DFT results

Task: estimate the MACE-MPA-0 (machine-learned potential) result for In2Ga3As5 (I-4m2, tetragonal) (+0.75% strain applied along the [110] axis).
Answer: lowest optical phonon at the zone centre (negative if imaginary) 48.15 cm⁻¹

Measurements on YAlO3 (orthorhombic distorted perovskite (Pbnm), Pnma) at ambient pressure find an electronic permittivity of 3.625 (single crystal, along b, 300 K, spectroscopic ellipsometry).
Task: estimate the PBE result for cubic perovskite YAlO3 (Pm-3m) (at 5 GPa).
Answer: lowest optical phonon at the zone centre (negative if imaginary) -64.99 cm⁻¹ and mean electronic relative permittivity 4.638

Q: What does LDA give for Hf2Au (I4/mmm, tetragonal)?
A: The lowest optical phonon at the zone centre (negative if imaginary) is 86.89 cm⁻¹.

Task: estimate the PBEsol result for MgGeN2 (R3m) (+0.75% biaxial strain in the (0001) plane).
Answer: lowest optical phonon at the zone centre (negative if imaginary) 153.2 cm⁻¹

Task: estimate the r²SCAN result for AuCd (P63/mmc).
Answer: lowest optical phonon at the zone centre (negative if imaginary) 79.01 cm⁻¹

Task: estimate the MACE-MPA-0 (machine-learned potential) result for CdCoO2 (R3m) (remark: not the ground state).
Answer: lowest optical phonon at the zone centre (negative if imaginary) 60.49 cm⁻¹

Task: estimate the r²SCAN result for MoP (P-6m2, hexagonal) (-3% strain applied along the [11-20] axis).
Answer: lowest optical phonon at the zone centre (negative if imaginary) 409.1 cm⁻¹

Q: What does MACE-MPA-0 (machine-learned potential) give for BiCu2InO4 (P2/m, monoclinic)?
A: The lowest optical phonon at the zone centre (negative if imaginary) is 22.71 cm⁻¹.